tetragonal Cd2SeTe (P-4m2)
functional: GGA-PBE
computed band gap Eg: 0.42 eV

rhombohedral Si2C3 (R3m)
functional: PET-MAD-S 1.6 (machine-learned potential)
cell volume per atom: 9.6 A^3/atom

wurtzite indium nitride, uniaxial strain ε = -0.5% along [0001]
functional: GGA-PBEsol
⟨ε⊥⟩: 0.141 %

rock-salt rubidium bromide
functional: GGA-PBE
hole effective mass (harmonic mean over directions): 1.548 mₑ

monoclinic Ti3NiSi4 (Pm), (001) in-plane biaxial strain of +1%
functional: GGA-PBE
computed band gap Eg: 0.00 eV

cadmium bromide (CdBr2), nanosheet
functional: r2SCAN+rVV10
valence band maximum below the vacuum level: 7.59 eV

Cd2ZnBr6 (P-3m1)
functional: PET-OMAD-S+D3(BJ) (machine-learned potential)
remark: without LO-TO splitting
highest Γ-point phonon frequency: 200 cm^-1

rock-salt HfN (Fm-3m)
functional: rev-vdW-DF2
cell volume per atom: 11.5 A^3/atom
lab value: volume 11.53 Å³/atom (diffraction)

monoclinic NbW2MoSi8 (P2/m), (010) in-plane biaxial strain of +0.5%
functional: LDA
computed band gap Eg: 0.00 eV

La2Zn2CrO7 (P-421m)
functional: r²SCAN
maximum site-projected spin moment: 1.860 μ_B

monoclinic Ge8SSe7 (Pm), (001) in-plane biaxial strain of -3%
functional: rev-vdW-DF2
cell volume per atom: 22.0 A^3/atom

trigonal CrZr2CN2 (P3m1), at 6 GPa
functional: GGA-PBE
lattice parameter a: 3.207 angstrom
cell parameter along the c axis: 7.396 angstrom
calculated density: 6.917 g/cm3
average nearest-neighbor distance: 2.176 angstrom
Cr-site bond length averaged over the 6 nearest neighbours: 2.154 angstrom

rhombohedral GaAlP2 (R3m)
functional: SCAN
remark: doubtful: it includes the strain energy of another functional's geometry
E_form: -0.61 eV per atom

tetragonal In2GaAlP4 (I-4)
functional: revTPSS
cell volume per atom: 23.0 A^3/atom

tetragonal Sr2PbSnO6 (I4/m)
functional: B3LYP
computed minimum direct energy gap: 2.163 eV

orthorhombic ZrPtSi2 (Pmma)
functional: GGA-PBE
near-Fermi-level density of states (DOS, window half-width ≈ 0.4 eV): 0.511 states/eV per atom

Al3As2Sb (P3m1), -1.5% uniaxial strain along [0001]
functional: r2SCAN+D3(BJ)
computed band gap Eg: 1.12 eV

rhombohedral CdZnTe2 (R3m), (0001) in-plane biaxial strain of -2.4%
functional: GGA-PBE
computed minimum direct energy gap: 0.604 eV

MoSSe, nanosheet, uniaxially strained in-plane by +1.5%, normal to a shortest lattice vector
functional: GFN1-xTB (tight binding)
hole effective mass (harmonic mean over directions): 1.380 mₑ
E(ε) − E(0): 1.654 meV atom⁻¹
uniaxial stress as force per unit width (positive for tension): 1.086 N/m

PdCoO2 delafossite
functional: GGA-PBEsol
E_form: -0.94 eV per atom

lead(II) chloride (PbCl2), nanosheet
functional: PW91
E_vac − E_CBM: 4.41 eV

tetragonal AgIn2 (I4/mmm)
functional: GGA-PBE
lattice parameter a: 3.286 angstrom
cell parameter along the c axis: 12.88 angstrom
calculated density: 8.063 g/cm3
average nearest-neighbor distance: 3.054 angstrom
shortest bond length from In to its first coordination sphere: 3.054 angstrom
distance from indium to the furthest atom in its first coordination sphere: 3.392 angstrom

monoclinic Y4In4AlGaN10 (Pm)
functional: GGA-PBEsol
calculated density: 6.976 g/cm3
average nearest-neighbor distance: 2.293 angstrom
lattice parameter a: 5.755 angstrom
unit-cell edge length b: 3.319 angstrom
cell parameter along the c axis: 13.25 angstrom
angle between the a and c axes of the conventional cell: 98.32 deg

theta-TaN (P-6m2)
functional: PET-MAD-S 1.6 (machine-learned potential)
B0: 261 GPa
lab value: bulk modulus 351 GPa (powder, in situ high-pressure X-ray diffraction)